C8H6N2S6 (P21/c): calculated and measured properties

Volume: calculated: HSE06+D3 14.19 Å³/atom; PET-OMat-S+D3(BJ) (machine-learned potential) 12.96 Å³/atom; r2SCAN+rVV10 13.25 Å³/atom; r2SCAN+D3(BJ)-ATM 13.58 Å³/atom; rVV10 13.3 Å³/atom; r2SCAN+D3(BJ) 13.4 Å³/atom; HSE06+D3(BJ) 13.38 Å³/atom | measured: 13.60 Å³/atom (150 K, diffraction)